Computed values

PBE+D3 gives the LiGaAsI (11-20) surface [R3m] (12.4 Å thick film) an ionization potential of 5.03 eV.
LDA predicts that the HfNbO4 (0 0 1) surface [P2_1/c] (10.6 Å thick film) has an ionization potential of 4.10 eV.
LDA gives the (110) surface of ThSiO4 [I41/amd] (5.0 Å film) an ionization potential of 7.11 eV.
PBE+D3(BJ) predicts that the (10-10) surface of wurtzite InAs [P63mc] (14.9 Å film) has an ionization potential of 4.82 eV. As measured, InAs (F-43m) has an ionisation energy of 5.31 eV (photothreshold).
HSE06@PBE predicts that the MgZn3S2Se2 (11-20) surface [P3m1] (10.0 Å thick film) has an ionization potential of 6.56 eV.
PBE+D3 predicts that the (1 1 1) surface of cuprite (cuprous oxide) (7.3 Å thick film) has an ionization potential of 4.93 eV. As measured, the (111) surface of Cu2O (Pn-3m) has an ionisation energy of 5.62 eV (cuprite, simple cubic, (111) face, 300 K, photoemission with 6 eV laser light).
r²SCAN predicts that a (10-10) thin film of zinc selenide (slab thickness of about 10 Å) has an ionization potential of 5.98 eV.
LDA predicts that the GaAlN2 (11-20) surface [P3m1] (7.8 Å thick film) has an ionization potential of 5.94 eV.
r²SCAN predicts that the NaLaOSe (11-20) surface [R3m] (12.0 Å thick film) has an ionization potential of 4.25 eV.
PBE0@PBE predicts that a sheet of InGaSSe [R3m] (1 layer) (remark: doubtful) has an ionization potential of 6.80 eV.
rev-vdW-DF2 predicts that a sheet of Hf2ZrSe6 [C2/m] (1 layer) has an ionization potential of 5.78 eV.
PBE0+D3(BJ) predicts that a two-dimensional crystal of HfZrS4 [P2/m] (1 monolayer) has an ionization potential of 7.35 eV.
PBEsol predicts that the Be3ZnS2Se2 (11-20) surface [R3m] (3.6 Å thick film) has an ionization potential of 6.43 eV.
PW91 gives a two-dimensional crystal of MoSeTe [P3m1] (1 monolayer) (remark: doubtful) an ionization potential of 5.44 eV.
PBEsol gives the anticotunnite sodium sulfide (0 1 0) surface (10.8 Å thick film) an ionization potential of 4.13 eV.
HSE06 gives the A-type scandium oxide (0001) surface (11.1 Å thick film) an ionization potential of 7.98 eV.
PBE predicts that S_Te (next to 2 Hf and 1 Te) in a sheet of hafnium pentatelluride (S doping level: 3.33%) (remark: doubtful: the k-points may have missed a band edge, or a crossing of bands) has an ionization potential of 4.44 eV.
LDA gives the TiGe (0001) surface [P6_3/mmc] (7.6 Å thick film) an ionization potential of 4.65 eV.
PBEsol gives the KSn2AsBr2 (11-20) surface [P-6m2] (8.3 Å thick film) an ionization potential of 4.04 eV.
LDA gives a sheet of W2SSe3 [Pmn21] (3 layers) (remark: doubtful) an ionization potential of 5.41 eV.
PBEsol gives the BaSrZrTiO6 (1 0 0) surface [I-4] (8.6 Å thick film) an ionization potential of 5.98 eV.
PBEsol gives the Sc2Sb2SeTe5 (0 1 0) surface [Cm] (8.0 Å thick film) an ionization potential of 4.87 eV.
HSE06 gives the (010) surface of orthorhombic CsPbBr3 [Pnma] (9.1 Å film) an ionization potential of 6.54 eV. As measured, CsPbBr3 (Pnma) has an ionisation energy of 5.91 eV (film, UPS).
LDA gives the (11-20) surface of Sn2GeSi [P3m1] (8.6 Å film, hydrogen-capped) an ionization potential of 4.63 eV.